Compound, Symmetry, Functional, Remark, Atomic volume [Å³ per atom], measured
ZrNbN2, "P-6m2, #187", GGA-PBEsol, -, 11.0, -
PbSb2O6-type SrSb2O6, P-31m, PET-OMat-S (machine-learned potential), -, 15.1, "volume = 14.35 Å³/atom (294 K, diffraction)"
Hf4C3N, Pm-3m, r²SCAN, -, 12.3, -
lithium niobate (LiNbO3), "C2/m, #12", GGA-PBE, -, 12.6, "LiNbO3 (R3c): volume = 10.62 Å³/atom (293 K, diffraction)"
cesium oxide (Cs2O), "R-3m, #166", MACE-MPA-0 (machine-learned potential), -, 40.7, volume = 33.10 Å³/atom (diffraction)
SbVSe4, "Imma, #74", GGA-PBEsol, -, 24.3, -
CuSnO2, "P4mm, #99", LDA, doubtful: it relaxed to a cell whose proportions differ from the given one's by over 8%, 13.5, -
Y2TaNbO8, "P1, #1", GGA-PBEsol, -, 11.7, -
MgBi2O6, P42/mnm, SevenNet-l3i5 (machine-learned potential), -, 13.4, -
vacancy-ordered double perovskite Rb2SnCl6, Fm-3m, GGA-PBE, -, 31.7, volume = 28.94 Å³/atom (diffraction)
In2AlGaO6, "R3, #146", GGA-PBE, -, 11.3, -
GaB3P4, "P-43m, #215", PET-MAD-S 1.6 (machine-learned potential), -, 13.6, -
ScInGa2N4, "Imma, #74", PET-MAD-S 1.6 (machine-learned potential), -, 10.6, -
SnPt2S6, "C2/m, #12", r2SCAN+D3(BJ), -, 20.8, -
Mg8ZnCdO10, "R-3m, #166", GGA-PBE, -, 10.0, -
Rb2FBr, "P4/mbm, #127", r²SCAN, -, 30.5, -
magnesium gallate (MgGa2O4), "R3m, #160", MACE-MPA-0 (machine-learned potential), -, 10.6, -
wurtzite indium phosphide, -, LDA, -, 24.7, InP (F-43m): volume = 25.41 Å³/atom (diffraction)
tin carbide (SnC), "Pnnm, #58", GGA-PBEsol, -, 16.1, -
alpha-quartz silica, -, BKS (force field), -, 12.7, volume = 12.62 Å³/atom (diffraction)
SnSSe, "P21/m, #11", PET-OMAD-S+D3(BJ) (machine-learned potential), -, 22.4, -
YCd2Si2, "P-3m1, #164", GGA-PBEsol, -, 21.6, -
HfN, P63/mmc, CHGNet 0.3.0 (machine-learned potential), -, 11.7, HfN (Fm-3m): volume = 11.53 Å³/atom (diffraction)
HfSeTe, "P3m1, #156", PBE+D3(BJ), -, 26.4, -
ordered Zn0.5Cd0.5O, "P4/mmm, #123", optB88-vdW, -, 11.8, -
Zn2HfGeO6, R3, MACE-MPA-0+D3(BJ) (machine-learned potential), -, 10.7, -
corundum-type indium oxide, "R-3c, #167", SevenNet-0 (machine-learned potential), -, 13.3, volume = 12.61 Å³/atom (diffraction)
perovskite barium zirconium sulfide, "Pnma, #62", SevenNet-0 (machine-learned potential), -, 25.5, -
TaW, "Pm-3m, #221", MACE-MPA-0 (machine-learned potential), -, 17.1, -
zirconium germanate (ZrGeO4), "I-4m2, #119", GGA-PBEsol, -, 12.4, ZrGeO4 (I41/a): volume = 10.41 Å³/atom (diffraction)
Mo2ReS5Se, Cm, LDA, -, 17.1, -
ilmenite potassium metaantimonate, -, RPBE, -, 16.9, volume = 15.11 Å³/atom (diffraction)